DFT results

SnEuSr2S4 [P2/m, #10] was studied in r2SCAN, where its largest atomic moment equals 6.82 μB, its magnetisation equals 0.38 T and its lead of parallel spins over the best other order equals 0.0 meV per magnetic atom. HgIr2Ca2 [Immm, #71] was studied in r2SCAN, where its volume equals 21.7 Å³/atom. CrNi6As [Fm-3m] was studied in PBE, where its density equals 8.71 g/cm³, its energy above competing phases equals 59 meV/atom, its cohesive energy equals 4.51 eV/atom and its states at Fermi level equals 0.74 per eV per atom. Within r²SCAN+rVV10, Cs2GeI4Br2 [I4/mmm, #139] is found to have a calculated band gap of 0.00 eV. Experimentally, Al2Si2O7 (metakaolinite) has a formation enthalpy of -792.7 kcal/mol, or -3.125 eV/atom (298 K). Within r2SCAN, Al2Si2O7 [P-1, #2] is found to have a formation energy of -3.12 eV/atom. VAgRb2Se4 [Fddd, #70] was studied in r²SCAN+rVV10, where its calculated band gap equals 0.90 eV. Within r2SCAN, Ga3AuCo [P4/nmm, #129] is found to have a volume of 15.9 Å³/atom. Be3NiMn2 [P6_3/mmc, #194] was studied in r2SCAN, where its density equals 5.42 g/cm³, its energy above competing phases equals -63 meV/atom, its cohesive energy equals 4.09 eV/atom and its states at Fermi level equals 0.04 per eV per atom. AlCo4MnZr2 [I4_1/amd, #141] was studied in PBE, where its net magnetic moment equals 0.77 μB/atom. SnCo4Ti2Si [R-3m, #166] was studied in PBE, where its calculated band gap equals 0.00 eV. Within r2SCAN, Li7Pd6Pb5 [P-62m] is found to have a formation energy of -0.40 eV/atom. Within r2SCAN, VCo5Pt2 [Pmmm] is found to have a density of 12.34 g/cm³, an energy above competing phases of 70 meV/atom, a cohesive energy of 5.12 eV/atom and a states at Fermi level of 0.84 per eV per atom. Ag12Te5S2 [P1] was studied in PBE, where its formation energy equals -0.01 eV/atom. FeCaSrF6 [Imm2, #44] was studied in r2SCAN, where its formation energy equals -3.54 eV/atom. Within r2SCAN, Pa4Sb3 [I-43d, #220] (remark: the magnetic order is undecided) is found to have a largest atomic moment of 1.20 μB, a magnetisation of 0.00 T, a size of the spin polarisation at Fermi level of 0.0 % and a lead of parallel spins over the best other order of -2 meV per magnetic atom. Within r2SCAN, AlTiCu2 [I4/mmm, #139] is found to have a density of 6.25 g/cm³, an energy above competing phases of 40 meV/atom, a cohesive energy of 4.31 eV/atom and a states at Fermi level of 0.44 per eV per atom. Be7BP3 [Amm2, #38] was studied in r2SCAN, where its calculated band gap equals 0.00 eV. K4ZnAs2 [R-3m] was studied in r²SCAN+rVV10, where its calculated band gap equals 1.11 eV. Within HSE06, CuK5Sb2 [R-3m, #166] is found to have a calculated least direct gap of 1.56 eV. Within PBE, Sn2Pt13Co5 [Cmmm, #65] is found to have a net magnetic moment of 0.35 μB/atom. FeLi4O5 [P-1, #2] was studied in r2SCAN, where its volume equals 8.3 Å³/atom. Within HSE06, Nb2Co2GaSb [I-42d] is found to have a calculated least direct gap of 1.26 eV. Experiment gives LaSb (Fm-3m) a bulk modulus of 71.5 GPa (powder, high-pressure X-ray diffraction). Within r²SCAN+rVV10, rock-salt LaSb is found to have a bulk modulus of 57 GPa. Within r2SCAN, LaPd2Al2 [I4/mmm] is found to have a net magnetic moment of 0.00 μB/atom. Within r2SCAN, AlHo3S6 [R3, #146] (remark: 4f levels left out) is found to have a calculated band gap of 2.60 eV. Within PBE, BiCdLaO [P4/nmm, #129] is found to have a formation energy of -1.63 eV/atom. PdK2F4 [P4/mmm, #123] was studied in HSE06, where its calculated least direct gap equals 3.63 eV. Within HSE06, In4SbAs3 [P-43m] is found to have a calculated band gap of 0.14 eV. CIF3 [Cmce, #64] was studied in r²SCAN+rVV10, where its volume equals 19.6 Å³/atom. K2PdO2 [Immm] was studied in PBE, where its volume equals 16.9 Å³/atom. Within r2SCAN, Na2AgZrO4 [C2/m] is found to have a density of 5.09 g/cm³, an energy above competing phases of 74 meV/atom and a cohesive energy of 4.83 eV/atom. Fe2OF4 [P2/m] was studied in r²SCAN+U, where its largest atomic moment equals 3.94 μB, its magnetisation equals 0.00 T and its lead of parallel spins over the best other order equals -211 meV per magnetic atom.